Computed values

When Zr3O (R-3c) (wavelength: 555, thickness: 200) is calculated with GGA-PBEsol, the smallest principal value of ħω_p is 1.78 eV, the ratio of the second-largest to the largest principal plasma energy is 0.66, the reflectivity at 555 nm is 57 %, the quasi-static Q_LSPR (−ε_1/ε_2) at 555 nm is 0.02, the CIE L* is 79.9 and the CIELAB red–green component is 0.00.
When LaYO2(O2) (Cm) is calculated with HSE, the computed band gap E_g is 5.42 eV.
When La2CdSi2 (P4/mbm) is calculated with r2SCAN+rVV10, the modulus of rigidity is 38 GPa and the modulus of elasticity in tension is 96 GPa.
We ran the bands' velocities (r2SCAN, with PBEsol's spin-orbit correction) on Th2Hg3Sn3 (Pmmm) and found that its ħω_p (r²SCAN) is 4.72 eV.
We ran r²SCAN on the (100) surface of Y2Ni4GaSi3 (P-4m2) (no spin) and found that its E_surf is 1.76 J m-2.
When CaAuP (P63/mmc) is calculated with r2SCAN, from the Fermi surface, the direction-averaged plasma frequency is 1.23 eV.
We ran r²SCAN on Gd2HfO5 (Cmcm) and found that its formation energy per atom is -3.75 eV atom⁻¹.
When BaBi2 (P21/m) is calculated with HSE06, intrinsic part, bands filled at 300 K, the σ_SH (HSE06) is 173 ħ/e S/cm and the SHC for spin along the spin-current direction (HSE06) is 143 ħ/e S/cm.
When ordered GaSe0.5S0.5 (Pnma) is calculated with TASK, the computed difference between the minimum direct gap and the fundamental gap with the TASK functional is 0.00 eV.
When the Ba2ThSe4 (010) surface (Pbam) is calculated with r2SCAN+rVV10, the E_surf is 0.66 J m-2.
In the lab, Ca3SnO (Pm-3m) shows a thermal conductivity of 1.7 W/(m K) (polycrystal, doped, 290 K, four-contact measurement). When inverse perovskite Ca3SnO is calculated with r²SCAN, the lattice thermal conductivity κ_a at room temperature from r2SCAN BTE calculations is 6.95 W m-1 K-1, the BTE-calculated b-direction phonon thermal conductivity κ_ph at room temperature in r2SCAN is 6.95 W m-1 K-1, the lattice thermal conductivity κ_L in the c direction at room temperature from the phonon BTE with the r2SCAN functional is 6.95 W m-1 K-1, the phonon MFP at 50% of cumulative κ_L at room temperature from the Boltzmann transport equation with r2SCAN is 13.2 nm, the isotopically pure average lattice thermal conductivity at room temperature (r2SCAN, BTE) is 7.13 W m-1 K-1 and the four-phonon (4ph) share of scattering among the phonons responsible for heat transport at room temperature from the Peierls–Boltzmann equation in r2SCAN is 10.4 %.
We ran r²SCAN on ordered Mg0.8Cd0.2Te (P3m1) and found that its high-frequency dielectric constant ε_∞ (r2SCAN) is 5.37.
Measurements on Y2O2S (P-3m1) find a band gap of 4.7 eV. When hexagonal Y2O2S (P-3m1) is calculated with HSE, the computed band gap E_g is 4.12 eV.
We ran r²SCAN on the (0001) surface of Lu3Al (P63/mmc) and found that its E_surf is 1.16 J m-2.
When Sc3Ru2Ge3 (Cmcm) is calculated with r²SCAN, the bulk modulus B is 125 GPa.
When KO3 (I4/mcm) is calculated with HSE06, on the structure from r2SCAN, the ε_inf is 2.24.